| Formula | Space group | Case | Method | Remark | Result | experiment |
|---|---|---|---|---|---|---|
| sodium gallate (NaGaO2) | R-3m | - | hybrid DFT (HSE06) | - | strong-absorption onset (α = 10 μm⁻¹) 3.473 eV; optical reflectivity at a wavelength of 589 nm 10.70 %; optical constant n at 589 nm 1.972; extinction coefficient at 589 nm 0.000; optical constant n at 193 nm 1.819; extinction coefficient at 193 nm 0.488 | - |
| Ge5SSe3Te | R3m | - | DFT (r2SCAN) | - | mean atomic volume 24 Å3/atom | - |
| Ti4AuAg | P4/mmm | - | hybrid DFT (HSE06) | - | formation energy -0.2 eV per atom | - |
| Hf2TiC3 | I4/mmm | - | r2SCAN+SOC | - | formation energy -1.1 eV per atom | - |
| Y2PdCd | P4/mmm | - | DFT (PBEsol) | - | direction-averaged ρλ 14.18 10⁻¹⁶ Ω m²; ρλ figure of merit for basal-plane transport 13.29 10⁻¹⁶ Ω m²; ρ × λ parallel to the c axis 16.36 10⁻¹⁶ Ω m²; Poisson's ratio (Hill) 0.329; longitudinal wave speed cL in a polycrystal 4.028 km/s; speed of sound (shear waves, polycrystal) 2.034 km/s | - |
| SrLaRu2Ge2 | P4mm | - | DFT (r2SCAN) | - | ρ(300 K) 80 uOhm cm | - |
| Y2ZrO5 | Cmcm | - | SevenNet-0 (machine-learned potential) | - | mean atomic volume 14 Å3/atom | - |
| Rb2AuBr | Fm-3m | - | DFT (r2SCAN) | - | incompressibility 16 GPa | - |
| In2AlN3 | P-3m1 | biaxially strained by +0.8% in the (0001) plane | DFT (PBEsol) | - | strain energy per atom 1.884 meV atom⁻¹; mean in-plane stress (negative in compression) 3.545 GPa | - |
| Hf5BN4 | I4/m | pressurized to 6 GPa | DFT (r2SCAN) | without LO-TO splitting | ω_max(Γ) 698 cm^-1 | - |
| Ba3BPO3 | P63/mmc | - | r2SCAN+D3(BJ) | - | mean atomic volume 22 Å3/atom | volume 22.13 Å³/atom (diffraction) |
| EuGe2-type barium disilicide | - | - | DFT (LDA) | - | mean atomic volume 24 Å3/atom | volume 25.20 Å³/atom (diffraction) |
| PtCuAl | Ama2 | - | DFT (PBEsol) | - | ρ(300 K) 10 uOhm cm | - |
| Mg7S2Se2Te3 | C2/m | - | MACE-MPA-0 (machine-learned potential) | - | minimum optical phonon frequency ω_min at the Γ point (imaginary modes negative) -55.03 cm^-1 | - |
| Y2Cu2Zn | Immm | - | DFT (PBEsol) | without LO-TO splitting | ω_max(Γ) 191 cm^-1 | - |
| Al2GeS | I-42d | biaxially strained by -1.5% in the (110) plane | WC | - | theoretical smallest direct gap 1.310 eV | - |